Relaxed structures from a DFT study of Pb on Mg's site in MgF2 (P42/mnm)

They can include metastable forms and reference structures, such as a clean host or a free molecule. Learned potentials proposed many of the starting structures, and made any amorphous part.

A periodic cell (F128Mg63Pb, charge +2), relaxed in r2SCAN with forces of up to 0.38 eV/Å left:
192
Lattice="-9.2388 -9.2388 0 9.2388 -9.2388 0 0 -9.2388 12.1788" pbc="T T T"
Pb 0.005 -18.472 0.007
F -1.338 -15.365 0.001
Mg 0.013 -13.854 0
F -3.225 -12.464 0.001
F 1.416 -12.48 0
F 6.02 -12.456 0.001
F 3.242 -10.656 0
F -6.122 -10.578 0
F -1.403 -10.645 0
Mg 4.613 -9.25 0
Mg -4.612 -9.226 0.001
Mg 0.001 -9.238 0
F 6.124 -7.9 0
F -7.788 -7.788 -0.001
F -3.24 -7.821 0
F 1.404 -7.832 0.001
F -6.02 -6.021 0
F -1.415 -5.997 0.001
F 3.226 -6.012 0
Mg -4.619 -4.619 0.001
Mg -0.011 -4.624 0.001
Mg 4.62 -4.619 0.001
F 1.339 -3.112 -0.001
F -1.451 -1.45 0.001
F -3.724 -14.751 1.511
F 0.919 -14.798 1.52
F -5.514 -12.964 1.511
F -0.924 -12.986 1.512
F 3.72 -12.96 1.532
Mg 2.313 -11.551 1.52
Mg -2.309 -11.548 1.516
F -3.745 -10.162 1.512
F 0.917 -10.154 1.505
F 5.56 -10.155 1.52
F -5.558 -8.322 1.52
F -0.916 -8.323 1.505
F 3.747 -8.313 1.512
Mg -2.312 -6.925 1.52
Mg 2.311 -6.927 1.516
F -3.72 -5.517 1.532
F 0.926 -5.49 1.512
F -0.917 -3.679 1.52
F -0.92 -17.56 1.627
Mg -2.38 -16.097 1.551
Mg 2.402 -16.077 1.603
Mg -6.857 -11.618 1.551
Mg 6.837 -11.64 1.605
F -8.319 -10.157 1.626
F -3.196 -17.085 3.043
F 1.387 -17.09 3.025
F -1.391 -15.283 3.044
F -3.225 -12.463 3.029
F 1.408 -12.476 3.03
F -7.847 -12.433 3.043
F -6.042 -10.63 3.044
F -1.401 -10.642 3.024
F 3.239 -10.647 3.03
F 7.853 -10.625 3.025
Mg 0.001 -9.237 3.007
F -3.237 -7.83 3.03
F 1.403 -7.834 3.024
F -1.407 -6 3.03
F 3.227 -6.013 3.029
F 3.232 -15.246 3.116
Mg -4.618 -13.857 3.06
Mg 0 -13.856 3.052
Mg 4.619 -13.858 3.079
F 6.007 -12.47 3.117
Mg -4.615 -9.239 3.052
Mg 4.617 -9.237 3.052
Mg 0.001 -4.621 3.053
Mg 0.001 -18.478 3.254
Mg -2.31 -11.549 4.545
F 0.918 -10.154 4.515
F -0.916 -8.321 4.516
Mg 2.313 -6.926 4.546
F 3.688 -17.579 4.565
Mg -2.322 -16.156 4.603
Mg 2.306 -16.172 4.617
F -3.707 -14.768 4.558
F 0.9 -14.789 4.564
F 5.531 -14.769 4.581
F -0.913 -12.954 4.56
F -5.53 -12.946 4.558
F 3.709 -12.947 4.581
F 8.34 -12.926 4.565
Mg -6.916 -11.56 4.603
Mg 2.314 -11.552 4.551
Mg 6.933 -11.544 4.617
F -3.714 -10.151 4.561
F 5.552 -10.137 4.564
F 3.717 -8.324 4.56
Mg -2.313 -6.924 4.551
F 0.915 -5.522 4.561
F 0.921 -19.398 4.654
F -0.921 -17.558 4.654
Mg 0.002 -9.238 5.992
F 1.404 -21.705 6.108
F -1.394 -19.871 6.118
F 3.229 -19.881 6.108
F -3.227 -17.075 6.108
F 1.393 -17.083 6.117
F -6.018 -15.257 6.068
F -1.401 -15.25 6.108
F 3.219 -15.258 6.113
Mg -4.618 -13.857 6.084
Mg 0.001 -13.858 6.09
Mg 4.62 -13.858 6.096
F -3.218 -12.457 6.067
F 1.403 -12.466 6.072
F 6.019 -12.458 6.113
F -1.392 -10.632 6.062
F 3.228 -10.641 6.072
Mg -4.619 -9.238 6.09
Mg 4.62 -9.238 6.09
F -3.227 -7.835 6.072
F 1.395 -7.844 6.062
F -1.402 -6.01 6.072
Mg 0.001 -4.619 6.09
Mg 0 -18.477 6.187
F 0.923 -10.158 7.524
F -0.92 -8.317 7.524
F -0.913 -22.193 7.619
Mg -2.311 -20.789 7.635
Mg 2.314 -20.791 7.629
F -3.716 -19.392 7.619
F -5.55 -17.579 7.616
F 3.716 -17.564 7.619
Mg -6.932 -16.171 7.563
Mg -2.313 -16.163 7.629
Mg 2.311 -16.166 7.635
Mg 6.917 -16.155 7.576
F -8.339 -14.79 7.615
F -3.707 -14.768 7.599
F 0.914 -14.761 7.62
F 5.531 -14.769 7.622
F -5.53 -12.947 7.599
F -0.898 -12.926 7.616
F 3.709 -12.947 7.622
Mg 2.324 -11.56 7.576
Mg -2.305 -11.543 7.563
F -3.687 -10.136 7.615
F 0.917 -19.394 7.663
F -0.917 -17.561 7.664
Mg 0.001 -9.238 8.922
Mg 0 -23.095 9.127
F 3.238 -19.886 9.15
Mg -4.615 -18.478 9.128
Mg 4.616 -18.477 9.127
F 6.043 -17.085 9.135
F 7.848 -15.283 9.136
F -6.006 -15.246 9.063
Mg -4.619 -13.858 9.101
Mg 0.001 -13.86 9.128
Mg 4.62 -13.858 9.12
F -3.231 -12.47 9.062
F 1.392 -12.432 9.136
F 3.197 -10.631 9.136
F -3.225 -21.703 9.151
F 1.408 -21.715 9.15
F -1.402 -19.882 9.156
Mg 0 -18.478 9.173
F -7.851 -17.091 9.155
F -3.237 -17.069 9.15
F 1.403 -17.074 9.156
F 3.226 -15.253 9.151
F -1.407 -15.239 9.15
F -1.385 -10.625 9.156
F 3.721 -22.198 10.648
F 8.321 -17.56 10.552
Mg -6.836 -16.076 10.576
Mg 6.858 -16.097 10.628
F -3.719 -14.756 10.648
Mg -2.403 -11.641 10.576
Mg 2.382 -11.619 10.628
F 0.919 -10.155 10.552
F 0.918 -24.037 10.659
F -0.924 -22.226 10.668
Mg -2.309 -20.789 10.664
Mg 2.313 -20.79 10.659
F -3.745 -19.402 10.668
F 0.918 -19.393 10.675
F 5.56 -19.394 10.659
F -5.558 -17.561 10.66
F -0.916 -17.561 10.675
F 3.746 -17.554 10.667
Mg -2.311 -16.165 10.66
Mg 2.31 -16.167 10.664
F 5.515 -14.751 10.669
F 0.925 -14.729 10.667
F 3.726 -12.964 10.669
F -0.917 -12.917 10.66

A periodic cell (F128Mg63Pb), relaxed in r2SCAN with forces of up to 0.11 eV/Å left:
192
Lattice="-9.2388 -9.2388 0 9.2388 -9.2388 0 0 -9.2388 12.1788" pbc="T T T"
Mg -2.321 -16.173 1.549
F -3.702 -14.788 1.523
F 0.923 -14.731 1.548
F -5.499 -12.99 1.5
F -0.925 -12.96 1.511
F 3.702 -12.953 1.537
Mg -2.317 -11.553 1.514
Mg 2.303 -11.554 1.52
F -3.727 -10.155 1.5
F 0.904 -10.152 1.507
F -5.548 -8.329 1.538
F -0.922 -8.325 1.505
F 3.706 -8.325 1.509
Mg -2.319 -6.925 1.517
Mg 2.303 -6.929 1.512
F -3.72 -5.533 1.54
F 0.908 -5.515 1.499
F -0.917 -3.693 1.533
Mg 2.36 -16.088 1.566
Mg -6.855 -11.623 1.584
Mg 6.83 -11.613 1.566
F 5.468 -10.181 1.555
F -0.957 -17.527 1.779
F -8.183 -10.29 1.996
F -3.224 -12.466 3.036
F 1.387 -12.458 3.04
F -1.408 -10.64 3.027
F 3.203 -10.639 3.043
Mg -4.613 -9.249 3.049
Mg -0.007 -9.239 3.013
F -3.228 -7.841 3.032
F 1.391 -7.836 3.026
F -1.406 -6.013 3.031
F 3.217 -6.023 3.035
Mg 0.002 -4.627 3.047
F -3.266 -17.059 3.074
F 1.399 -17.053 3.065
F -1.432 -15.227 3.074
F 3.229 -15.247 3.093
Mg -4.612 -13.876 3.057
Mg -0.016 -13.851 3.052
Mg 4.61 -13.862 3.059
F -7.759 -12.571 3.091
F 5.996 -12.484 3.093
F -5.908 -10.727 3.094
F 7.803 -10.649 3.06
Mg 4.595 -9.234 3.052
Mg -0.016 -18.473 3.204
F 0.905 -10.154 4.522
F -0.92 -8.325 4.522
F 3.693 -17.583 4.563
Mg -2.326 -16.165 4.585
Mg 2.297 -16.174 4.592
F -3.715 -14.772 4.577
F 0.896 -14.772 4.572
F 5.523 -14.776 4.567
F -5.519 -12.968 4.58
F 3.7 -12.952 4.569
F -0.913 -12.938 4.571
F 8.335 -12.939 4.562
Mg -6.92 -11.566 4.588
Mg -2.317 -11.552 4.555
Mg 2.302 -11.555 4.557
Mg 6.924 -11.546 4.59
F -3.689 -10.136 4.572
F 5.521 -10.146 4.57
F 3.688 -8.334 4.572
Mg -2.317 -6.928 4.553
Mg 2.302 -6.928 4.553
F 0.888 -5.554 4.568
F 0.912 -19.403 4.678
F -0.931 -17.562 4.665
Mg -0.006 -9.24 6.012
F -1.406 -19.879 6.109
F -3.24 -17.071 6.103
F 1.389 -17.082 6.111
F 6 -17.07 6.069
F -6.025 -15.264 6.076
F 3.212 -15.265 6.098
F -1.417 -15.249 6.103
F 7.822 -15.247 6.069
Mg -4.622 -13.864 6.093
Mg -0.009 -13.861 6.089
Mg 4.615 -13.865 6.08
F -7.835 -12.477 6.103
F -3.222 -12.463 6.078
F 1.402 -12.476 6.072
F 6.015 -12.464 6.095
F -6.012 -10.651 6.103
F 3.226 -10.652 6.07
F -1.404 -10.638 6.065
Mg -4.626 -9.241 6.085
Mg 4.612 -9.242 6.089
F 1.391 -7.841 6.062
Mg -0.008 -4.621 6.082
Mg -0.008 -18.481 6.161
F 0.914 -10.16 7.496
F -0.928 -8.319 7.508
F -0.913 -22.178 7.601
Mg -2.318 -20.792 7.618
Mg 2.304 -20.793 7.616
F -3.69 -19.376 7.6
F -5.546 -17.583 7.61
F 3.688 -17.573 7.601
Mg -6.94 -16.172 7.581
Mg -2.319 -16.168 7.62
Mg 2.301 -16.169 7.621
Mg 6.914 -16.163 7.588
F -8.342 -14.771 7.6
F -3.714 -14.774 7.606
F 0.887 -14.795 7.604
F 5.522 -14.772 7.595
F -5.537 -12.95 7.604
F 3.718 -12.968 7.594
F -0.905 -12.94 7.61
Mg 2.318 -11.565 7.586
Mg -2.314 -11.544 7.584
F -3.717 -10.146 7.603
F 0.904 -19.394 7.651
F -0.922 -17.565 7.652
Mg -0.014 -9.231 8.97
Mg -0.015 -23.089 9.12
F -3.225 -21.705 9.137
F 1.388 -21.696 9.133
F -1.41 -19.881 9.146
F 3.202 -19.876 9.131
Mg -4.613 -18.489 9.123
Mg 4.596 -18.472 9.12
F -7.838 -17.051 9.109
F -3.229 -17.08 9.14
F 1.39 -17.077 9.148
F 5.974 -17.057 9.099
F -1.406 -15.254 9.141
F 3.215 -15.263 9.139
F -6.007 -15.246 9.08
F 7.807 -15.225 9.098
Mg -4.627 -13.861 9.114
Mg 0.001 -13.867 9.126
Mg 4.625 -13.876 9.117
F 1.477 -12.571 9.083
F -3.241 -12.482 9.081
F 3.33 -10.728 9.08
F -1.434 -10.647 9.115
Mg -0.008 -18.48 9.161
F 1.057 -10.287 10.178
F 8.284 -17.525 10.394
F 0.924 -23.969 10.624
F 3.703 -22.19 10.636
F 5.47 -19.418 10.619
F -5.546 -17.567 10.634
Mg 6.919 -16.172 10.623
Mg -6.878 -16.087 10.607
F -3.719 -14.771 10.634
F -0.918 -12.931 10.639
Mg -2.409 -11.612 10.609
Mg 2.382 -11.624 10.589
F -0.926 -22.2 10.662
Mg -2.318 -20.793 10.66
Mg 2.303 -20.793 10.654
F -3.727 -19.394 10.673
F 0.903 -19.392 10.667
F -0.923 -17.564 10.668
F 3.707 -17.564 10.664
Mg -2.32 -16.164 10.656
Mg 2.303 -16.17 10.661
F 0.908 -14.756 10.672
F 5.536 -14.788 10.65
F 3.74 -12.99 10.675
F 1.509 -26.052 12.175
F -1.371 -24.555 12.176
Mg 0.003 -23.114 12.176
F -3.221 -21.712 12.177
F 1.396 -21.705 12.176
F 7.533 -19.979 12.177
F -1.408 -19.879 12.175
F 3.212 -19.887 12.176
F -6.103 -19.843 12.177
Mg -4.644 -18.462 12.176
Mg -0.007 -18.479 12.176
Mg 4.623 -18.497 12.177
F -3.242 -17.067 12.176
F 1.389 -17.077 12.176
F 6.063 -17.122 12.175
F 3.224 -15.266 12.176
F -5.967 -15.218 12.176
F -1.417 -15.24 12.176
Mg -4.629 -13.867 12.176
Mg 4.652 -13.902 12.176
Mg -0.02 -13.838 12.174
F -3.27 -12.537 12.177
F 1.358 -12.374 12.176
Pb 0.162 -9.429 12.176

A periodic cell (F128Mg63Pb, charge -2), relaxed in r2SCAN with forces of up to 0.12 eV/Å left:
192
Lattice="-9.2388 -9.2388 0 9.2388 -9.2388 0 0 -9.2388 12.1788" pbc="T T T"
F -1.392 -15.274 0.01
Mg 0.025 -13.895 0
F -3.204 -12.47 0.008
F 3.213 -10.642 -0.001
Mg 4.653 -9.267 0.003
Mg -4.662 -9.24 0.009
Mg -0.003 -9.242 0.003
F 1.4 -7.853 0.014
F -3.22 -7.839 0.002
F 6.042 -7.849 0.006
F -5.968 -5.993 0.003
Mg -4.627 -4.643 0.002
Mg 0.033 -4.482 0.049
Pb -0.334 -0.562 0.042
F 0.277 -2.712 1.012
Mg 2.291 -16.18 1.538
F -3.726 -14.743 1.517
F -5.523 -12.961 1.539
F 3.695 -12.951 1.531
F -0.905 -12.947 1.515
Mg -7.045 -11.649 1.493
Mg -2.308 -11.556 1.518
Mg 2.312 -11.553 1.52
Mg 6.906 -11.646 1.504
F 0.91 -10.155 1.519
F -3.685 -10.149 1.495
F -0.915 -8.347 1.513
F 3.699 -8.331 1.512
Mg -2.279 -6.889 1.52
Mg 2.309 -6.911 1.515
F -3.727 -5.553 1.54
F 0.908 -5.51 1.535
Mg -2.343 -16.131 1.555
F 0.933 -14.708 1.56
F 5.479 -10.174 1.576
F -5.522 -8.333 1.552
F -1.377 -4.144 1.686
F -1.071 -17.508 1.89
F -7.872 -10.036 2.135
Mg 4.621 -13.861 3.038
F 1.395 -12.444 3.047
F -1.391 -10.65 3.038
Mg -4.618 -9.278 3.038
Mg -0.004 -9.239 3.031
F -3.223 -7.858 3.037
F 1.398 -7.843 3.037
Mg -0.048 -4.637 3.047
F -3.327 -16.997 3.091
F 1.34 -16.927 3.138
F 3.238 -15.252 3.062
F -1.446 -15.179 3.089
Mg -4.635 -13.836 3.059
Mg 0 -13.847 3.057
F -3.206 -12.46 3.056
F 5.922 -12.399 3.109
F -5.788 -10.821 3.135
F 7.894 -10.694 3.053
F 3.209 -10.635 3.052
Mg 4.605 -9.228 3.051
F -1.325 -6.176 3.123
F 3.225 -6.03 3.052
Mg 0.045 -18.436 3.165
F -7.781 -12.592 3.169
F 0.923 -10.157 4.54
F 3.699 -17.584 4.566
Mg -2.321 -16.157 4.573
Mg 2.327 -16.136 4.59
F -3.712 -14.755 4.588
F 5.549 -14.778 4.553
F 0.924 -14.724 4.599
F -5.525 -12.989 4.625
F 3.695 -12.971 4.57
F 8.304 -12.972 4.588
F -0.9 -12.928 4.583
Mg 2.317 -11.558 4.558
Mg -6.91 -11.548 4.558
Mg -2.307 -11.549 4.57
Mg 6.943 -11.529 4.556
F -3.651 -10.116 4.593
F 5.554 -10.108 4.577
F -0.925 -8.387 4.571
F 3.682 -8.344 4.584
Mg -2.321 -6.98 4.576
Mg 2.306 -6.928 4.564
F 0.895 -5.566 4.587
F 0.93 -19.382 4.711
F -0.935 -17.56 4.667
F -1.392 -19.869 6.099
Mg -4.609 -18.473 6.091
Mg 0.006 -18.463 6.146
F -3.23 -17.057 6.106
F 1.403 -17.056 6.112
F 6.005 -17.085 6.098
F -6.014 -15.274 6.096
F 3.245 -15.256 6.104
F -1.409 -15.242 6.099
Mg -4.617 -13.869 6.109
Mg 4.652 -13.86 6.062
Mg -0.002 -13.848 6.104
F -7.828 -12.477 6.104
F -3.217 -12.465 6.095
F 1.415 -12.466 6.076
F 6.031 -12.443 6.079
F -5.999 -10.658 6.107
F -1.388 -10.663 6.09
F 3.255 -10.657 6.064
Mg 0.013 -9.265 6.055
Mg -4.626 -9.247 6.082
F 1.405 -7.85 6.078
F -1.397 -6.04 6.086
Mg 0.007 -4.633 6.08
F 0.947 -10.169 7.518
F -0.895 -8.335 7.539
F -0.887 -22.174 7.588
Mg -2.286 -20.781 7.601
Mg 2.308 -20.797 7.606
F -3.666 -19.368 7.601
F 0.91 -19.391 7.64
F -5.512 -17.57 7.605
F -0.908 -17.562 7.648
F 3.69 -17.571 7.591
Mg -6.924 -16.177 7.608
Mg -2.306 -16.161 7.619
Mg 2.316 -16.157 7.622
Mg 6.947 -16.189 7.609
F -8.33 -14.776 7.608
F -3.709 -14.772 7.621
F 0.892 -14.805 7.597
F 5.559 -14.782 7.562
F -5.528 -12.957 7.627
F -0.899 -12.954 7.621
F 3.773 -12.96 7.572
Mg -2.318 -11.558 7.617
Mg 2.345 -11.573 7.584
F -3.726 -10.151 7.602
F 1.54 -12.621 9.031
F 3.328 -10.678 9.043
Mg 0.027 -9.26 9.048
Mg -0.008 -23.083 9.123
F -3.144 -21.727 9.093
F 1.389 -21.686 9.125
F -1.387 -19.88 9.142
F 3.193 -19.869 9.12
Mg -4.593 -18.472 9.131
Mg 4.59 -18.46 9.118
F -7.811 -17.087 9.096
F -3.201 -17.08 9.138
F 1.422 -17.1 9.131
F 5.95 -17.03 9.097
F -6.007 -15.262 9.12
F -1.408 -15.257 9.122
F 3.237 -15.257 9.134
F 7.798 -15.195 9.097
Mg -4.613 -13.865 9.148
Mg 0.024 -13.876 9.15
Mg 4.693 -13.897 9.089
F -3.225 -12.472 9.131
F -1.431 -10.631 9.069
Mg 0.011 -18.484 9.155
F 0.989 -10.422 10.224
F 8.252 -17.5 10.342
F 3.946 -12.882 10.544
F 0.927 -23.961 10.607
F 3.688 -22.201 10.64
F 5.44 -19.405 10.594
F -5.516 -17.573 10.633
Mg 6.93 -16.163 10.642
F 0.841 -14.873 10.63
F -3.706 -14.785 10.646
F -0.881 -12.943 10.63
Mg 2.446 -11.626 10.558
F -0.905 -22.19 10.667
Mg -2.313 -20.804 10.657
Mg 2.314 -20.794 10.653
F -3.704 -19.397 10.659
F 0.917 -19.392 10.668
F -0.907 -17.585 10.654
F 3.697 -17.565 10.667
Mg -6.928 -16.16 10.656
Mg -2.29 -16.163 10.67
Mg 2.299 -16.165 10.666
F 5.542 -14.788 10.664
Mg -2.338 -11.525 10.684
F 1.862 -12.885 11.869
F 5.928 -21.733 12.143
F -1.353 -15.285 12.148
F 1.445 -26.079 12.171
F 1.4 -21.696 12.175
F -6.041 -19.91 12.155
F -1.389 -19.889 12.171
F 3.242 -15.282 12.168
Mg 4.585 -13.832 12.164

A periodic cell (F128Mg63Pb, charge -1, atomic moments summing to 0.5 μB), relaxed in r2SCAN with forces of up to 0.14 eV/Å left:
192
Lattice="-9.2388 -9.2388 0 9.2388 -9.2388 0 0 -9.2388 12.1788" pbc="T T T"
F -1.382 -15.247 0.002
Mg -4.616 -13.859 0.001
Mg 0.035 -13.874 -0.001
F 1.415 -12.452 0
F 5.936 -12.487 0.002
F -3.226 -12.447 0
F -5.949 -10.715 -0.001
F -1.403 -10.624 0.001
F 3.236 -10.647 0
Pb -9.17 -9.262 0.011
Mg -4.638 -9.238 0.001
Mg 0.002 -9.237 0.001
Mg 4.646 -9.242 0.001
F 1.407 -7.851 0.001
F -3.231 -7.829 0.001
F 5.996 -7.797 0.001
F -5.918 -5.987 0
F -1.412 -6.022 0.002
F 3.231 -6.03 0.001
Mg -4.613 -4.615 0.001
Mg -0.028 -4.606 0.004
F -1.423 -1.819 0.006
Mg -2.31 -16.143 1.548
F -3.711 -14.754 1.523
F -5.52 -12.969 1.522
F 3.7 -12.959 1.545
F -0.904 -12.923 1.504
Mg -6.922 -11.579 1.548
Mg -2.314 -11.544 1.515
Mg 2.317 -11.55 1.524
F 5.537 -10.159 1.529
F -3.696 -10.126 1.524
F 0.917 -10.148 1.51
F -5.539 -8.317 1.524
F -0.914 -8.327 1.51
F 3.706 -8.345 1.522
Mg -2.314 -6.925 1.526
Mg 2.321 -6.932 1.515
F 0.905 -5.557 1.508
F -3.697 -5.519 1.546
Mg 2.352 -16.088 1.567
F 0.948 -14.676 1.594
Mg 6.894 -11.618 1.573
F -0.936 -3.788 1.592
F -0.927 -17.369 2.025
F -8.35 -10.411 2.065
F -3.217 -12.452 3.041
F -1.396 -10.636 3.032
F 3.234 -10.642 3.043
Mg -4.629 -9.236 3.046
Mg 0.002 -9.237 3.012
Mg 4.631 -9.239 3.049
F -3.232 -7.833 3.044
F 1.401 -7.84 3.031
F 3.223 -6.024 3.042
F 1.458 -17.089 3.088
F -3.292 -17.023 3.082
F 3.244 -15.245 3.095
F -1.486 -15.119 3.1
Mg -4.618 -13.857 3.053
Mg 4.62 -13.86 3.059
Mg -0.021 -13.815 3.061
F -7.728 -12.623 3.106
F 5.996 -12.477 3.093
F 1.396 -12.429 3.057
F -5.95 -10.686 3.077
F 7.762 -10.629 3.106
F -1.393 -6.043 3.057
Mg 0.024 -4.658 3.064
Mg -0.01 -18.482 3.245
F 0.922 -10.146 4.517
F -0.917 -8.327 4.517
F 3.714 -17.565 4.58
Mg 2.303 -16.171 4.593
Mg -2.316 -16.15 4.573
F -3.727 -14.764 4.586
F 0.896 -14.768 4.569
F 5.529 -14.769 4.574
F -5.501 -12.944 4.588
F -0.896 -12.907 4.591
F 3.71 -12.948 4.574
F 8.345 -12.946 4.574
Mg -6.924 -11.564 4.57
Mg 6.926 -11.554 4.599
Mg -2.317 -11.541 4.554
Mg 2.322 -11.545 4.569
F 5.519 -10.154 4.586
F -3.695 -10.132 4.567
F 3.695 -8.343 4.57
Mg -2.318 -6.93 4.569
Mg 2.321 -6.934 4.554
F 0.894 -5.576 4.594
F 0.914 -19.408 4.723
F -0.918 -17.544 4.721
Mg 0.002 -9.238 5.999
F -1.411 -19.87 6.122
Mg -4.619 -18.476 6.091
F -3.234 -17.065 6.098
F 1.405 -17.083 6.12
F 6.006 -17.067 6.083
F -6.019 -15.253 6.078
F 3.215 -15.259 6.098
F -1.416 -15.236 6.105
F 7.821 -15.233 6.075
Mg -9.238 -13.857 6.089
Mg -4.617 -13.854 6.093
Mg 0.002 -13.858 6.091
Mg 4.617 -13.861 6.086
F -7.819 -12.481 6.104
F -3.213 -12.457 6.08
F 1.419 -12.479 6.076
F 6.019 -12.463 6.104
F -6.004 -10.647 6.094
F -1.405 -10.631 6.059
F 3.235 -10.648 6.085
Mg -4.619 -9.238 6.089
F 1.411 -7.845 6.06
Mg -0.002 -18.477 6.181
F 0.919 -10.169 7.459
F -0.913 -8.303 7.457
F -0.896 -22.142 7.585
Mg -2.32 -20.781 7.626
Mg 2.321 -20.782 7.609
F -3.694 -19.37 7.613
F -5.522 -17.562 7.599
F 3.695 -17.584 7.61
Mg -6.929 -16.162 7.583
Mg -2.318 -16.167 7.613
Mg 2.318 -16.175 7.624
Mg 6.926 -16.15 7.607
F -8.342 -14.767 7.606
F -3.705 -14.763 7.606
F 0.896 -14.81 7.591
F 5.509 -14.768 7.592
F 3.732 -12.952 7.595
F -5.525 -12.943 7.607
F -0.893 -12.947 7.612
Mg 2.318 -11.565 7.609
Mg -2.305 -11.547 7.585
F -3.714 -10.15 7.598
F 0.919 -19.387 7.662
F -0.92 -17.567 7.665
Mg 0 -9.235 8.933
Mg -0.021 -23.052 9.114
F -3.218 -21.693 9.14
F 1.395 -21.666 9.12
F -1.397 -19.877 9.148
F 3.234 -19.88 9.136
Mg -4.628 -18.474 9.133
Mg 4.631 -18.477 9.132
F -7.771 -17.081 9.086
F -3.233 -17.069 9.138
F 1.401 -17.081 9.149
F 5.948 -17.024 9.098
F -1.394 -15.281 9.125
F 3.222 -15.267 9.137
F -5.99 -15.238 9.083
F 7.745 -15.108 9.077
Mg -4.614 -13.852 9.121
Mg 0.023 -13.897 9.122
Mg 4.624 -13.864 9.127
F 1.499 -12.607 9.079
F -3.237 -12.47 9.09
F 3.297 -10.693 9.1
F -1.459 -10.629 9.082
Mg 0.002 -18.478 9.168
F 8.325 -17.346 10.138
F 0.92 -10.373 10.131
F 0.949 -23.911 10.581
F 3.702 -22.194 10.635
Mg -6.883 -16.083 10.608
Mg 6.931 -16.142 10.632
F -3.694 -14.754 10.634
F -0.935 -13.025 10.595
Mg -2.341 -11.614 10.614
Mg 2.324 -11.58 10.632
F -0.903 -22.161 10.673
Mg -2.315 -20.783 10.666
Mg 2.317 -20.789 10.654
F -3.695 -19.364 10.655
F 0.917 -19.387 10.671
F 5.54 -19.396 10.651
F -5.54 -17.557 10.655
F -0.913 -17.566 10.67
F 3.706 -17.585 10.661
Mg -2.314 -16.164 10.657
Mg 2.319 -16.172 10.665
F 0.906 -14.795 10.676
F 5.528 -14.755 10.661
F 3.719 -12.973 10.654
F 1.408 -25.841 12.174
F 1.392 -12.475 12.177
